formula; space group; theory; remark; m_spin(Cu) [μB]; experimental value
Sr2CuO2Br2; I4/mmm; r²SCAN+D3; -; 0.50; -
brown phase BaNd2CuO5; -; r²SCAN0; 4f moments left out; 0.73; -
BaCuB2O5; C2; r²SCAN+D4; -; 0.67; -
T′-Nd2CuO4; I4/mmm; r²SCAN+D4; 4f moments left out; 0.48; ordered moment 0.4 μB (single crystal, for Cu, 78 K, neutron diffraction)
distorted inverse spinel LiCuVO4; -; RPBE; it relaxed far from the starting structure; 0.56; ordered moment 0.31 μB (orthorhombically distorted inverse spinel, single crystal, for Cu, elastic neutron diffraction)
BaY2CuO5; Pnma; revPBE+D3; -; 0.55; ordered moment 0.55 μB (orthorhombic Pnma, for Cu, neutron diffraction)
CuCd(SeO3)2; P2_1/c; r²SCANh; -; 0.73; -
paramelaconite (Cu4O3); -; BEEF-vdW; -; 0.44; ordered moment 0.46 μB (for Cu, on Cu²⁺, the only magnetic site, by neutron diffraction, on a natural single crystal)
triclinic CuWO4; P-1; HSE06+D3; -; 0.77; ordered moment 0.67 μB (triclinic cuproscheelite, for Cu)
Ca2CuO3; Immm; revPBE+D3; -; 0.26; ordered moment 0.09 μB (quasi one-dimensional corner-sharing Cu-O chain structure, single crystal, for Cu, zero-field muon spin relaxation)
tolbachite (CuCl2); C2/m; PBE+D3; -; 0.48; ordered moment 0.5 μB (monoclinic layered, for Cu, 2 K, neutron powder diffraction)
BaDy2CuO5; Pnma; r²SCAN+D3; 4f moments left out; 0.63; -
haydeeite (Cu3Mg(OH)6Cl2); -; MS2; -; 0.72; -
CaCuP2O7; P2_1/c; HSE06+D3; -; 0.79; -